Simulation summary

When HgTe (F-43m) is calculated with vdW-DF2, the isotropic shear modulus is 8.91 GPa, the isotropic Young's modulus is 24.0 GPa, the isotropic Poisson's ratio is 0.345, the elastic constant C11 is 32.1 GPa, the elastic constant C12 is 22.6 GPa and the elastic constant C13 is 22.6 GPa. Measurements on it find a shear modulus of 14.7 GPa, a Young's modulus of 39.4 GPa (290 K, Hill average from single-crystal stiffnesses), a Poisson's ratio of 0.344 (isotropic average of measured elastic constants), a C11 of 53.6 GPa (cubic) and a C12 of 36.76 GPa (single crystal, 290 K, ultrasonic).
We ran BEEF-vdW on monoclinic Ga2S3 (Cc, No. 9) and found that its lattice constant a is 11.473 Å, its lattice constant b is 6.570 Å, its lattice constant c is 7.168 Å and its cell angle β is 121.04 degrees. In the lab, Ga2S3 (Cc) shows a = 11.121, b = 6.409, c = 7.012 Å (powder, synchrotron X-ray diffraction, on the paper's own axes).
When spinel MnFe2O4 (Fd-3m) is calculated with r2SCAN, the calculated band gap is 0.00 eV. In the lab, MnFe2O4 (Fd-3m) shows an optical gap of 1.5 eV (nanostructure, 6 nm, diffuse reflectance).
We ran MS2 on Na2MnGe2Se6 (I4/mcm, No. 140) and found that its spin moment of Mn is 4.26 μB.
We ran MS2 on CdSiO3 (P21/c) and found that its lattice constant a is 6.981 Å, its lattice constant b is 7.274 Å, its lattice constant c is 15.061 Å and its cell angle β is 94.96 degrees. Experiment gives it a = 6.946, b = 7.256, c = 15.07 Å (on the paper's own axes).
When Ag2MoO4 (Fd-3m, No. 227) is calculated with r2SCAN0 (remark: the highest polar mode's), the TO phonon at Γ is 819 cm⁻¹.
When CeB4 (P4/mbm, No. 127) (using the r²SCAN-relaxed structure) is calculated with RPA, the formation energy is -0.64 eV/atom.
When La4Cu6MnS10 (P-1, No. 2) is calculated with revPBE, the formation energy is -1.15 eV/atom.
We ran BLYP on ilmenite NiTiO3 (R-3, No. 148) and found that its static dielectric constant is 24.1. Experiment gives it a static permittivity of 14.83 (powder, 0 K, capacitance at 1 kHz).
When Zn2In2S5 (R3m, No. 160) is calculated with MS2, the lattice constant a is 3.869 Å and the lattice constant c is 45.793 Å. Measurements on Zn2In2S5 (R3m) find a = 3.85, c = 46.27 Å (IIIa, 300 K).
When wurtzite BeO (P63mc, No. 186) is calculated with PBEsol (remark: without LO-TO splitting), the highest zone-center phonon is 872 cm-1. Experimentally, it has a highest zone-centre phonon of 1097 cm⁻¹ (bromellite, Raman).
When Ni31Si12 (P321) is calculated with r2SCANh, the spin moment of Ni is 0.00 μB.
We ran revPBE on O3-LiCoO2 (remark: the highest polar mode's) and found that its TO phonon at Γ is 515 cm⁻¹.
We ran OFR2 on galenobismutite (PbBi2S4) and found that its isotropic shear modulus is 25.2 GPa, its isotropic Young's modulus is 63.7 GPa, its isotropic Poisson's ratio is 0.265, its elastic constant C11 is 56.6 GPa, its elastic constant C12 is 33.2 GPa and its elastic constant C13 is 19.1 GPa.
We ran r2SCAN+D3 on rock-salt BaO (remark: without LO-TO splitting) and found that its highest zone-center phonon is 110 cm-1. In the lab, BaO (Fm-3m) shows a highest zone-centre phonon of 146 cm⁻¹ (infrared TO mode).
We ran r2SCAN+D4 on Ta4AlC3 (P63/mmc) (remark: without LO-TO splitting) and found that its highest zone-center phonon is 683 cm-1. When Ta4AlC3 (P63/mmc) is measured, the highest zone-centre phonon is 685 cm⁻¹ (α, highest Raman-active mode, E1g, Raman spectroscopy).
When NaSmP2S6 (P21/c, No. 14) (using the r²SCAN-relaxed structure) is calculated with CAM-B3LYP (remark: 4f levels left out), the calculated band gap is 6.70 eV.
When defect chalcopyrite HgGa2Se4 is calculated with r2SCANh, the lattice constant a is 5.797 Å and the lattice constant c is 10.832 Å. Experimentally, it has a = 5.715, c = 10.78 Å (defect chalcopyrite, 298 K).
When α-BiB3O6 (C2, No. 5) is calculated with PET-OMat, Reuss's bound at 300 K, on a structure that the potential relaxed and DFT didn't, the bulk modulus is 39 GPa. When it is measured, the bulk modulus is 38 GPa (high-pressure powder XRD).
We ran B3LYP on calcite-type FeBO3 (remark: in its own antiferromagnetic order) and found that its magnetic moment is 0.00 μB/atom.
When BeAl6O10 (P21/c, No. 14) is calculated with PBEsol, the formation energy is -3.06 eV/atom. As measured, BeAl6O10 (phase not stated) has a formation enthalpy of -1344.9 kcal/mol (298 K).
When Gd2CuO4 (I4/mmm, No. 139) is calculated with r2SCAN0, the formation energy is -2.93 eV/atom.
When Mg48Si34O85(OH)62 (Pm, No. 6) is calculated with RPBE, the volume is 11.0 Å³/atom.
We ran revTPSS on CaMg2Bi2 (P-3m1, No. 164) and found that its formation energy is -0.57 eV/atom.